Calculated properties

DFT-PBEsol predicts that the titanium silicide TiSi (Fm-3m) has a volume per atom of 16.0 Å3/atom.
SevenNet-l3i5+D3(BJ) (machine-learned potential) predicts that Sr2ZrTiO6 (Amm2) has a volume per atom of 13.5 Å3/atom.
DFT-PBE gives hexagonal MnPtGa (FM ordering) a volume per atom of 15.1 Å3/atom. In experiments on MnPtGa (P63/mmc), the volume is 15.08 Å³/atom (diffraction).
BLYP gives InGaAsSb (Pmm2) (-2.25% uniaxial strain along [010]) a volume per atom of 31.6 Å3/atom.
Stillinger-Weber (force field) predicts that zinc-blende CdS has a volume per atom of 24.8 Å3/atom. Experimentally, it has a volume of 24.81 Å³/atom (diffraction).
DFT-r2SCAN gives intermetallic CdZn9 (Amm2) ((001)-plane biaxial strain: +1.5%) a volume per atom of 15.2 Å3/atom.
PET-OMat-S (machine-learned potential) predicts that IrCuAl (F-43m) has a volume per atom of 15.3 Å3/atom.
MACE-MPA-0 (machine-learned potential) gives the vanadium manganese nickel germanide VMnNiGe (F-43m) (at 16 GPa) a volume per atom of 11.1 Å3/atom.
DFT-PBE predicts that the silver zinc tin telluride Ag2ZnSnTe4 (I-42m) (under uniaxial strain of -3% in the [001] direction) has a volume per atom of 33.4 Å3/atom.
r2SCAN+D3(BJ) predicts that In3GaTe2Se2 (P3m1) (under uniaxial strain of +2% in the [1-100] direction) has a volume per atom of 31.7 Å3/atom.
DFT-PBEsol gives Nb4CN3 (P-3m1) a volume per atom of 10.5 Å3/atom.
DFT-PBEsol gives Mg4SSe3 (P3m1) a volume per atom of 25.2 Å3/atom.